Calculated properties

Ga₂SbBr (space group P6̄m2) by DFT (LDA) => volume 28.0 Å³ per atom
Li2BiNbO6 (space group R3), -1% biaxial strain in the (10-10) plane by DFT-PBE => volume 11.3 Å³ per atom
IrCu₂ (space group I4/mmm) by DFT-PBE => volume 13.0 Å³ per atom
PbSnBi₂ (space group P3m1) by DFT-PBE => volume 38.6 Å³ per atom
GeSi2O6 (space group C2), +2% biaxial strain in the (001) plane by SevenNet-l3i5 (machine-learned potential) => volume 14.1 Å³ per atom
ordered W₀.₇₅Mo₀.₂₅O₃ (space group Pmm2) by SevenNet-0 (machine-learned potential) => volume 14.5 Å³ per atom
SrPbSn₂O₆ (space group Amm2), uniaxial [010] strain of +1.5% by DFT-PBE => volume 14.1 Å³ per atom
CoNi₃Al₄ (space group R3̄m), (0001) biaxial strain, ε = -1.5% by DFT-PBEsol => volume 11.4 Å³ per atom
B2 IrAl (space group Pm-3m), at 8 GPa by PET-OMAD-S (machine-learned potential) => volume 12.9 Å³ per atom
MgZnO2 (space group Pmn21) by PBEsol+D3(BJ) => volume 11.7 Å³ per atom
BaTiO3 (space group P63/mmc) by DFT-PBEsol => volume 14.4 Å³ per atom; vs measured: BaTiO3 (R3m): volume = 12.84 Å³/atom (diffraction)
Hf₂TaNbC₄ (space group P2/m) by DFT-PBEsol => volume 11.5 Å³ per atom
CuAu-ordered In₀.₅Ga₀.₅Sb (space group P4̄m2) by DFT-PBE => volume 33.2 Å³ per atom
rocksalt InAs by DFT-PBEsol => volume 22.5 Å³ per atom; vs measured: InAs (F-43m): volume = 27.79 Å³/atom (diffraction)
ordered Ta₀.₂₅Nb₀.₇₅ (space group Pm3̄n) by TPSS => volume 18.6 Å³ per atom
spinel CdAl₂O₄ by SevenNet-0+D3(BJ) (machine-learned potential) => volume 10.6 Å³ per atom
BaPbZr₂O₆ (space group Pm) by MACE-MPA-0 (machine-learned potential) => volume 15.4 Å³ per atom
MgCd₂S₃ (space group P6₃mc), under an applied pressure of 1.5 GPa by DFT (LDA) => volume 23.2 Å³ per atom
TiSnTaS₆ (space group P3m1), (0001) biaxial strain, ε = +2% by r2SCAN+D3(BJ) => volume 21.0 Å³ per atom
ordered Ge₀.₁Si₀.₉ (space group R3m) by GFN1-xTB (tight binding) => volume 22.2 Å³ per atom
2H-Ag by DFT (LDA) => volume 16.1 Å³ per atom; vs measured: volume = 17.81 Å³/atom (diffraction)
TiTaGe₂ (space group P4/mmm) by DFT-PBEsol => volume 15.9 Å³ per atom
BaSrHfSnO₆ (space group Pmmm), uniaxial [010] strain of +1.6% by DFT-r2SCAN => volume 14.1 Å³ per atom
Li₃TaNb₂O₉ (space group Cm) by DFT-PBEsol => volume 12.3 Å³ per atom
Pb₃ZnS₂Te₂ (space group P4/mmm) by DFT-PBE => volume 29.2 Å³ per atom
NbSiC₂ (space group Pm) by PET-MAD-S 1.6 (machine-learned potential) => volume 12.3 Å³ per atom
NbW₂Mo₂ (space group Cm), (001) biaxial strain, ε = +2.4% by DFT-r2SCAN => volume 16.6 Å³ per atom
SnGeO4 (space group Cmmm), +1.5% uniaxial strain along [100] by DFT (LDA) => volume 10.5 Å³ per atom
MnFeCo6 (space group P4/mmm), -0.8% uniaxial strain along [110] by DFT (LDA) => volume 9.7 Å³ per atom
CoNiCu (space group I4mm), uniaxial [110] strain of +1% by PET-OMat-S (machine-learned potential) => volume 11.2 Å³ per atom
Sb₂Te₃ (space group C2/c), under an applied pressure of 2 GPa by PBE+D3(BJ) => volume 28.4 Å³ per atom; vs measured: Sb2Te3 (R-3m) at ambient pressure: volume = 31.97 Å³/atom (302 K, diffraction)
Ga₃SbAs₂ (space group P3m1) by DFT-PBEsol => volume 24.7 Å³ per atom